| Formula | Space group | Theory | Theoretical band gap [eV] | experimental value |
|---|---|---|---|---|
| nickel(II) perrhenate (NiRe2O8) | P-3m1 | DFT-HSE06 | 4.9 | - |
| RbRaTeI | F-43m | DFT-r2SCAN | 2.9 | - |
| Fe2RuRh | Fm-3m | DFT-r2SCAN | 0.0 | - |
| YVO4 | I41/amd | DFT-PBE | 2.9 | band gap 3.8 eV |
| CaIn2Se4 | Fd-3m | DFT-HSE06 | 1.8 | - |
| NiAuBi2 | P-3m1 | DFT-r2SCAN | 0.0 | - |
| GaTe2S4Cl3 | P-1 | r2SCAN+D4 | 1.8 | - |
| Li2CaSiS4 | I-42m | DFT-HSE06 | 3.7 | - |
| K4Ta3NbO12 | R-3m | DFT-HSE06 | 4.8 | - |
| K5Na7O6 | C2 | DFT-HSE06 | 3.3 | - |
| Na3NiH5 | Cmcm | DFT-r2SCAN | 1.1 | - |
| Mn2FeF6 | C2/m | r2SCAN+U | 2.5 | - |
| PbGe2O6 | P312 | DFT-r2SCAN | 0.2 | - |
| BaVF4 | Cmc2_1 | r2SCAN+U | 2.6 | - |
| Ba3Sr2Fe3O12 | R3m | r2SCAN+U | 0.0 | - |
| BiCdO2I | P4mm | DFT-HSE06 | 2.6 | BiCdO2I (alloy, I4/mmm): band gap 2.52 eV (nanostructure, optical absorption edge) |
| ThTc2Si2 | I4/mmm | DFT-PBE | 0.0 | - |
| FeThF6 | P-1 | r2SCAN+U | 3.5 | - |
| CsV2O5 | P4/n | r2SCAN+U | 1.8 | - |
| ruthenium monophosphide (RuP) | Pnma | DFT-r2SCAN | 0.0 | - |
| ZnBeSiO4 | I2_12_12_1 | DFT-r2SCAN | 4.8 | - |
| ZnAl3TiN5 | R3m | DFT-HSE06 | 2.2 | - |
| strontium metagermanate (SrGeO3) | P2_12_12_1 | DFT-PBE | 3.5 | SrGeO3 (cubic perovskite, Pm-3m): band gap 2.7 eV |
| LiAc(SO4)2 | P-3m1 | DFT-HSE06 | 7.3 | - |